Computed values

Task: estimate the PBEsol result for Pt$_{10}$Tl$_2$AsP in Pmmm (ε_[100] = -1.6%, uniaxial).
Answer: calculated band gap 0.0 eV

Task: estimate the r2SCAN+D3(BJ) result for cubic barium stannate in Pm$\bar{3}$m.
Answer: volume 14 Å³/atom
As measured, it has a volume of 13.87 Å³/atom (diffraction).

Task: estimate the PBE result for ZrPtS$_4$ in P2/m.
Answer: hole mass (harmonic mean over directions) 0.590 m_e

Task: estimate the PET-OMat-S (machine-learned potential) result for Li$_2$FeO$_3$ in Cmc2$_1$ (+2% isotropic strain within the (100) plane).
Answer: volume 11 Å³/atom

Task: estimate the r2SCAN result for CuPb$_3$Se$_2$Te$_2$ in Pm.
Answer: volume 31 Å³/atom

Task: estimate the MACE-MPA-0 (machine-learned potential) result for Fe$_2$PtNi in P4mm.
Answer: volume 13 Å³/atom

Q: What does PBE give for MnFe$_2$Pd$_2$Ni$_7$ in Pmm2 (ε_[010] = +0.8%, uniaxial)?
A: The density of states within about 0.4 eV of the Fermi level is 0.833 states/eV per atom, the spin polarisation near the Fermi level is -44.72 %, the largest spin moment on one atom is 3.495 μB, the energy relative to the unstrained cell is 0.370 meV/atom and the uniaxial stress, positive in tension is 1.254 GPa.

Task: estimate the r2SCAN result for In$_3$Ga$_4$N$_2$As$_5$ in R3m.
Answer: density of states within about 0.4 eV of the Fermi level 0.080 states/eV per atom